Cs2LiLaI6 [Fm-3m] by r²SCAN => calculated band gap 3.47 eV
Sn2S3Se [P3m1], at 1.5 GPa by r2SCAN+D3(BJ) => volume 22.5 Å³ per atom
SnSi4Ge5 [R3m], -1.5% biaxial strain in the (10-10) plane, other dimensions held by AM05 => density of states within about 0.2 eV of the Fermi level 0.055 states/eV per atom
B2 ruthenium monosilicide by RPBE => bulk modulus 249 GPa
MnFePtCo [P4mm], +1.2% biaxial strain in the (100) plane by PBEsol (remark: doubtful) => magnetic moment 0.00 μB per atom
SnGePb [Imm2] by r²SCAN => density of states within about 0.2 eV of the Fermi level 0.119 states/eV per atom
TaNbS2Te2 [P-6m2] by LDA (remark: doubtful: it includes the strain energy of another functional's geometry) => formation energy -0.75 eV per atom
Mo4S4Se3Te [P3m1], +2.25% biaxial strain in the (0001) plane, other dimensions held by PBE+D3(BJ) => mean distance to the nearest neighbour 2.478 Å, shortest distance from S to its first shell of neighbours 2.417 Å, longest distance from S to its first shell of neighbours 2.430 Å
Zn2GaAl3O8 [Cm] by LDA => volume 9.8 Å³ per atom
cubic perovskite KBiO3 [Pm-3m], at 2 GPa by LAK => density of states at the Fermi level 0.366 states/eV per atom
nickel monosilicide [Pmmn] by PBEsol => density of states within about 0.2 eV of the Fermi level 0.277 states/eV per atom, mean Fermi velocity 5.838 10⁵ m/s
MgCdZnTe3 [P3m1] by PBEsol => calculated smallest direct gap 0.953 eV
6H-silicon carbide, started as P63mc (form 1) by MEAM (force field) => volume 10.4 Å³ per atom; vs measured: volume 10.36 Å³/atom (6-layer polytype, diffraction)
demicheleite-(I) (bismuth sulfoiodide) [Pnma], -1.5% uniaxial strain along [010] by PBE+D3(BJ) => static dielectric constant 34.0
silica [C2/m] by BKS (force field) => energy relative to the anatase structure 84.67 meV/atom
InGaSe2, isolated sheet by PET-OMat-S (machine-learned potential) => lowest optical phonon at the zone centre (negative if imaginary) 40.21 cm⁻¹
rutile-type iridium oxide, -2% biaxial strain in the (110) plane by PBEsol => volume 10.3 Å³ per atom; vs measured: unstrained IrO2 (P42/mnm): volume 10.68 Å³/atom (diffraction)
magnesium scandium selenide [Fd-3m], on the lattice of MgY2Se4 by PBE => mean distance to the nearest neighbour 2.750 Å, mean distance from the Sc site to its 6 nearest neighbours 2.807 Å
Zn3InGaO6 [R3m], at 12 GPa by WC => volume 11.2 Å³ per atom
γ′-Fe4N [Pm-3m] by WC => magnetic moment 1.78 μB per atom; vs measured: saturation moment per atom 1.8 μB (approximate, magnetometer)
GeSn5N8 [F-43m], +1.5% uniaxial strain along [001] by SCAN => energy relative to the unstrained cell 1.800 meV/atom, uniaxial stress, positive in tension 3.230 GPa
SnSi4C [Cm], -2.25% biaxial strain in the (010) plane by MACE-MPA-0 (machine-learned potential) => energy relative to the unstrained cell 8.433 meV/atom, mean in-plane stress, positive in tension -3.121 GPa
1T-rhodium ditelluride by r2SCAN+rVV10 => density of states within about 0.2 eV of the Fermi level 0.520 states/eV per atom, mean Fermi velocity 6.399 10⁵ m/s
Li3ZnSn [R3m], +1.2% uniaxial strain along [0001] by PBE => mean transverse strain -0.063 %
Mg2GeO4 [Fd-3m], +2% biaxial strain in the (110) plane by PBEsol => electron effective mass 0.31 electron masses
MoReS2Se2 [P-6m2] by PBE+D3(BJ) => magnetic moment 0.08 μB per atom
Tl6GaSb [P-6m2] by PBE => density 9.652 g/cm³, mean distance to the nearest neighbour 3.326 Å, lattice constant a 7.325 Å, lattice constant c 5.249 Å, mean distance from the Tl site to its 12 nearest neighbours 3.525 Å
HfTiC2 [R-3m] by LDA (remark: doubtful: it includes the strain energy of another functional's geometry) => formation energy -0.92 eV per atom
Hf3TaC4 [Pm-3m] by MACE-MPA-0 (machine-learned potential) => volume 12.2 Å³ per atom
Co3NiSi8 [Cmmm] by PET-OMat-S (machine-learned potential) => volume 12.8 Å³ per atom
La4N2O3 [Pnnm] by r2SCAN+D3(BJ)-ATM => volume 17.4 Å³ per atom
Al [Fm-3m] by PBE => density of states within about 0.2 eV of the Fermi level 0.378 states/eV per atom, mean Fermi velocity 14.85 10⁵ m/s